Simulation summary

Formula & Space group & System & Method & Remark & Result & lab value \\
\hline
AuCu$_{5}$Sn$_{4}$Bi$_{2}$ & P3m1 & neutral Bi monovacancy (next to 6 Cu), cell size N$_{atoms}$ = 36 & DFT-HSE06 & - & density of states within about 0.4 eV of the Fermi level 0.324 states/eV per atom & - \\
Sc$_{2}$Ni$_{2}$O$_{7}$ & Fd$\bar{3}$m & Co-on-Ni substitution, site fraction 1/8 & DFT-r2SCAN & - & substitution energy -0.4 eV & - \\
IrPTe & Pmn21 & (010) surface, 19.6 Å film & DFT-HSE06 & doubtful: it includes the strain energy of another functional's geometry & surface energy 1.4 J/m² & - \\
wurtzite CdO & - & - & DFT-r2SCAN & - & volume 16 Å³ per atom & CdO (Fm-3m): volume 12.94 Å³/atom (diffraction) \\